DD-r2SCANH predicts that fluorite ceria ((111) biaxial strain, ε_∥ = +1.5%, ε_⊥ = 0) has a calculated minimum vertical band gap of 3.262 eV. Experimentally, unstrained CeO2 (fluorite, Fm-3m) has a smallest direct gap of 3.37 eV (powder, diffuse reflectance).

DFT-HSE06 predicts that wurtzite-derived Zn3MoN4 has a calculated minimum vertical band gap of 3.564 eV.

mTASK gives indium gallium aluminum antimonide (InGa2AlSb4) (space group I-4) (ε_[110] = +1%, uniaxial) a calculated minimum vertical band gap of 1.076 eV.

HSE06+D3(BJ) predicts that silver tetrachloroaurate (space group C2/c) (ε_biax = +2% in the (001) plane) has a calculated minimum vertical band gap of 2.014 eV, a strain energy of 0.943 meV per atom and a half-trace of the in-plane stress tensor (compression negative) of 0.298 GPa.